First-principles data

PET-MAD-S 1.6 (machine-learned potential) run on SiGe (P2/c), +1.5% biaxial strain in the (001) plane finished: mean atomic volume = 17 Å³ per atom
rVV10 run on MoS3TeW (P2_1/m, #11) (remark: doubtful) finished: electron effective mass = 0.60 m_0
DFT-LDA run on Se4SnZr (P2/m, #10) finished: mean atomic volume = 24 Å³ per atom
PET-MAD-S 1.6 (machine-learned potential) run on anti-CdCl2-type Cs2O (R-3m), +1.2% biaxial strain in the (0001) plane (remark: doubtful: it relaxed to a cell whose proportions differ from the given one's by over 8%; without LO-TO splitting) finished: highest-frequency Γ mode without LO–TO splitting = 257 cm-1
WC run on simple cubic germanium finished: mean atomic volume = 20 Å³ per atom; vs experiment: Ge (Fd-3m): volume 22.63 Å³/atom (diffraction)
PBE+U run on Al12GdPb16 (I-43m, #217) finished: mean atomic volume = 26 Å³ per atom
PET-MAD-S 1.6 (machine-learned potential) run on HfMn2 (P6_3/mmc, #194), ε_biax = -2% in the (11-20) plane finished: strain energy = 6.204 meV/atom, mean in-plane stress (negative in compression) = -3.690 GPa
DFT (PBEsol) run on Ca4HfN4 (P-1, #2), ε_biax = -1% in the (100) plane finished: strain energy = 1.814 meV/atom, mean in-plane stress (negative in compression) = -1.658 GPa
DFT (PBE) run on Mn5Rh6CoC3 (Pmma) finished: total magnetic moment per atom = 0.0 μB/atom
vdW-DF-C09 run on FeOCl-type titanium nitride bromide, [001] axis strained uniaxially by -1.5% finished: lowest Γ-point phonon frequency excluding acoustic modes (imaginary reported as negative) = 78.39 cm-1
DFT (PBEsol) run on Ag2Au (Fm-3m, #225) (remark: doubtful) finished: average DOS within approximately ±0.2 eV of the Fermi level = 0.239 states/eV per atom
DFT (PBEsol) run on rock-salt titanium carbide (Fm-3m, #225), 5 GPa (remark: without LO-TO splitting) finished: highest-frequency Γ mode without LO–TO splitting = 559 cm-1
DFT (PBEsol) run on AlGaIn2N4 (P3m1, #156) finished: mean atomic volume = 13 Å³ per atom
rVV10 run on r-boron nitride (R3m, #160) finished: bulk modulus B0 = 136 GPa; vs experiment: bulk modulus 33.4 GPa (rhombohedral, energy-dispersive XRD)
r2SCAN+rVV10 run on CdS2Zn (Ima2, #46), ε_biax = -3% in the (100) plane finished: theoretical E_gap = 1.9 eV
DFT (PBEsol) run on N2NbTi (Pmm2, #25) finished: bulk modulus B0 = 301 GPa